Computed values

crystal & space group & system & theory & remark & result & experiment \\
\hline
Sr$_{2}$Tl$_{2}$Se$_{5}$ & Ima2 & - & mBEEF & doubtful: it includes the strain energy of another functional's geometry & formation energy per atom -1.02 eV atom⁻¹ & - \\
Zn$_{2}$SSe & Cm & Cm order with 61% unlike pairs & LDA & - & formation energy per atom -0.81 eV atom⁻¹ & - \\
Sn4CGe3 & P3m1 & +3.6% shear strain between [0001] and [1-100] & HISS & - & calculated bandgap 0.00 eV & - \\
In$_{2}$Al$_{2}$P$_{3}$Sb & Cm & - & MACE-MPA-0+D3(BJ) (machine-learned potential) & - & lowest zone-centre optic mode frequency (negative when imaginary) 48.49 cm⁻¹ & - \\
TlInS & C2/m & - & HSE06 & doubtful: it includes the strain energy of another functional's geometry & formation energy per atom -0.34 eV atom⁻¹ & - \\
TaNbGaC & Pm & - & PET-MAD-S 1.6 (machine-learned potential) & - & formation energy per atom -0.61 eV atom⁻¹ & - \\
ZrSnSe2Te2 & P-3m1 & +3% biaxial strain in the (0001) plane, other dimensions held & v2-sregTM & - & N(E) within ~0.2 eV of E$_{F}$ 0.212 states/eV per atom & - \\
tetragonal TaRu & - & -0.5% biaxial strain in the (100) plane & r2SCAN & - & mean atomic volume 15.7 Å3/atom & unstrained TaRu (P4/mmm): volume 15.37 Å³/atom (diffraction) \\
NbTa$_{2}$VC$_{3}$ & R3m & - & RPA@r2SCAN & - & formation energy per atom -0.61 eV atom⁻¹ & - \\
chalcopyrite copper indium telluride & - & -1.5% uniaxial strain along [001] & HSE06 & - & average lateral strain 0.555 % & - \\
W3Mo4 & Fmm2 & +1.6% uniaxial strain along [001] & EAM (force field) & - & mean atomic volume 15.9 Å3/atom & - \\
InAlTe2 & Cm & +1.5% uniaxial strain along [100] & HSE06 & - & calculated lowest direct band-gap energy E$_{dir}$ 0.997 eV; energy relative to the unstrained structure 0.894 meV per atom; applied uniaxial stress (σ > 0 for tension) 0.594 GPa & - \\
Pt$_{3}$Ag$_{5}$ & R$\bar{3}$m & - & EAM (force field) & - & bulk modulus K 172 GPa & - \\
Fe$_{4}$CoAl$_{2}$ & R$\bar{3}$m & at 2 GPa & PBEsol & - & magnetic moment per atom 1.06 Bohr magnetons per atom & - \\
CoAl$_{2}$ & Fddd & - & MACE-MPA-0 (machine-learned potential) & without LO-TO splitting & maximum zone-center phonon frequency (no LO-TO splitting) 382 cm⁻¹ & - \\
manganese & P6$_{3}$/mmc & at 5 GPa & TASK & - & N(E) within ~0.2 eV of E$_{F}$ 1.185 states/eV per atom & - \\
CoCl2 & Fm-3m & - & M08-SO & not the ground state & magnetic moment per atom 1.00 Bohr magnetons per atom & - \\
Cs$_{2}$CrOBr$_{5}$ & I4mm & - & CHGNet 0.3.0 (machine-learned potential) & without LO-TO splitting & maximum zone-center phonon frequency (no LO-TO splitting) 1197 cm⁻¹ & - \\
Hf$_{4}$CN$_{3}$ & Cmmm & - & WC & - & calculated bandgap 0.00 eV & - \\
La$_{2}$Ir$_{3}$CuGa$_{4}$ & P$\bar{4}$m2 & - & PET-OMat-S (machine-learned potential) & - & C$_{11}$ 145.8 GPa; C$_{12}$ 87.85 GPa; C$_{13}$ 110.6 GPa; C$_{33}$ 144.5 GPa; C$_{44}$ -12.58 GPa & - \\
PtIrGeSi & Pm & -1.5% biaxial strain in the (010) plane & PBEsol & - & mean atomic volume 14.9 Å3/atom & - \\
Al$_{5}$GaN$_{5}$As & P1 & - & PBEsol & - & calculated bandgap 0.78 eV & - \\
strontium molybdate & I4$_{1}$/amd & - & r2SCAN & - & formation energy per atom -2.77 eV atom⁻¹ & SrMoO4 (I41/a): formation enthalpy -370.3 kcal/mol (298 K) \\
C10H6As4O4 & Fmmm & +2.4% biaxial strain in the (001) plane & MS-PBEl & - & calculated bandgap 0.00 eV & - \\